Simulation summary

- CsInBiH (P3m1): rev-vdW-DF2 Voigt–Reuss–Hill shear modulus 11.01 GPa, isotropic Young's modulus in the Voigt–Reuss–Hill (VRH) scheme 27.78 GPa, elastic tensor component C11 46.30 GPa, elastic tensor component C12 16.41 GPa, elastic tensor component C13 11.09 GPa, elastic tensor component C33 20.92 GPa
- Au₄Pd₃Ti₂ (C2/m): PBEsol (remark: without LO-TO splitting) highest Γ-point phonon frequency 227 cm⁻¹
- C₅MoTa₃V (Cm): HSE06 mean density of states in a window of roughly ±0.2 eV centred on EF 0.269 states/eV per atom
- cobalt disilicide (CoSi₂) (Pnnm): HSEsol computed energy gap 0.00 eV
- AsBaMoO₆ (P312): r2SCAN unit-cell edge length a 5.165 Å, c-axis lattice parameter 5.665 Å, D_calc 5.129 g/cm3, avg. NN distance rNN 1.961 Å
- scrutinyite (lead dioxide), at 6 GPa: HSE06 computed energy gap 0.46 eV; vs measured: PbO2 (β, P42/mnm) at ambient pressure: optical gap 1.7 eV
- In₂S₈Zn₅ (I4̄m2): PBEsol0 computed minimum vertical band gap 3.177 eV; vs measured: In2S8Zn5 (P3m1): band gap 2.88 eV (powder, diffuse reflectance)
- C₇H₈N₄S (P2₁): RS-DDH computed energy gap 4.90 eV
- Sr2IrPt3Al4 (P-4m2): HSE06 formation enthalpy -1.03 eV/atom
- K₃O₄Sb (P4̄3n), -4.5% biaxial strain in the (001) plane: r2SCAN strain energy per atom 23.69 meV per atom, mean in-plane stress (negative in compression) -4.239 GPa
- cadmium selenide (CdSe) (Fm3̄m), +3.6% shear strain between [110] and [001]: PET-MAD-S 1.6 (machine-learned potential) strain energy per atom 2.682 meV per atom, τ_shear 1.044 GPa
- PtCu6 (R-3), on the lattice of NiCu6: PET-OMat-S (machine-learned potential) B0 221 GPa
- Nb5MoCo4 (P4/mmm): LDA computed energy gap 0.00 eV
- C₄H₃RuO₄P (Cc): r2SCAN+rVV10 (remark: doubtful) me* 4.23 mₑ
- Ta7Ru (Im-3m): HSE06 ν_VRH 0.394, polycrystalline P-wave velocity 4.147 km s⁻¹, polycrystalline shear wave velocity 1.735 km s⁻¹, Debye characteristic temperature from elastic data 225.8 K
- Al₃As₃InP (Amm2), +1.5% shear strain between [100] and [001]: mTASK computed energy gap 2.21 eV
- HgPb₅Se₃Te₃ (P3m1): LDA (remark: doubtful: it includes the strain energy of another functional's geometry) formation enthalpy -0.35 eV/atom
- AsLaO₃ (R3m): PBEsol elastic tensor component C33 33.88 GPa, elastic tensor component C44 12.47 GPa, ν_VRH 0.389, polycrystalline P-wave velocity 3.965 km s⁻¹, polycrystalline shear wave velocity 1.692 km s⁻¹, Debye characteristic temperature from elastic data 210.0 K
- In2Al4PSb5 (Cm), -2.4% biaxial strain in the (001) plane: HSE06 volume 28.5 Å³ per atom
- Mn2MoN (R3m), +2% biaxial strain in the (11-20) plane: PBEsol total magnetic moment per atom 0.41 μB per atom
- Cu₃Zr₄ (I4/mmm), on the lattice of Ti4Cu3: SOGGA mean density of states in a window of roughly ±0.2 eV centred on EF 0.539 states/eV per atom
- Sc6Ga2N (Fm-3m): MACE-MPA-0 (machine-learned potential) B0 78 GPa
- B₂Mn₅ (C2/c): SevenNet-l3i5 (machine-learned potential) volume 9.4 Å³ per atom
- WMoCo3Al3 (Pmm2): PBEsol (remark: doubtful: it relaxed to a cell whose proportions differ from the given one's by over 8%) volume 12.9 Å³ per atom
- ZrTiSe2H2Br2 (R3m), -1.5% biaxial strain in the (0001) plane: HSE06+D3 computed energy gap 2.01 eV
- MgSnTe₂ (P4/nmm): r2SCAN formation enthalpy -0.60 eV/atom
- Zr2WAu (P4/mmm): vdW-DF3-opt2 volume 19.0 Å³ per atom
- Ge₂N₂O (Cmc2₁), -1.5% uniaxial strain along [100]: r2SCAN volume 13.7 Å³ per atom; vs measured: unstrained Ge2N2O (Cmc21): volume 13.68 Å³/atom (diffraction)
- zinc sulfide (ZnS) (P6₃mc), -1.2% uniaxial strain along [11-20]: HSE06 computed energy gap 3.38 eV; vs measured: unstrained ZnS (sphalerite, F-43m): band gap 3.6 eV (at Γ)
- Sc6AsN5 (P31m), +1% biaxial strain in the (0001) plane: HSE06 unit-cell edge length a 6.401 Å, c-axis lattice parameter 5.352 Å, D_calc 3.625 g/cm3, avg. NN distance rNN 2.134 Å, shortest bond length from As to its first coordination sphere 2.568 Å, maximum first-shell bond length around arsenic 2.710 Å
- Cu₂Fe (Fmmm), on the lattice of FeIr2: PBEsol avg. NN distance rNN 2.613 Å, mean bond length between the Cu site and its 12 nearest neighbours 2.646 Å
- CoNb₇ (Im3̄m): HISS mean density of states in a window of roughly ±0.2 eV centred on EF 0.756 states/eV per atom, spin polarization near EF -35.02 %, highest spin moment of any atom 1.855 μB